First-principles data

According to r2SCAN meta-GGA, orthorhombic CuIr₂Zr₃ in Cmmm (-1.5% uniaxial strain along [001]) has a lattice parameter a of 4.606 Å, a b-axis lattice constant of 13.88 Å, a length of lattice vector c of 3.300 Å, a ρ of 11.36 g/cm3, a nearest-neighbor distance averaged over all atoms of 2.827 Å and a shortest bond length from Cu to its first coordination sphere of 2.820 Å.
At the DFT (PBEsol) level, rhombohedral ZnNdPO in R3̄m shows a lattice parameter a of 3.909 Å, a length of lattice vector c of 30.36 Å, a ρ of 6.364 g/cm3 and a nearest-neighbor distance averaged over all atoms of 2.335 Å. In experiments on it, a = 3.977, c = 30.975 Å (single crystal, single-crystal X-ray diffraction).